Task: estimate the PET-OMat-S (machine-learned potential) result for RuLaSi2 in No. 63.
Answer: volume 19.6 Å³ per atom

Q: What does PBEsol give for Ru2FeAl in Fm-3m (spins parallel)?
A: The volume is 12.8 Å³ per atom.

In experiments on Li3TaO4 (C2/c), the volume is 9.43 Å³/atom (293 K, diffraction).
Q: What does PBEsol give for lithium orthotantalate in No. 113?
A: The volume is 9.5 Å³ per atom.

Task: estimate the PBEsol result for Li5NBr2 in Immm (+3% biaxial strain in the (001) plane).
Answer: volume 17.6 Å³ per atom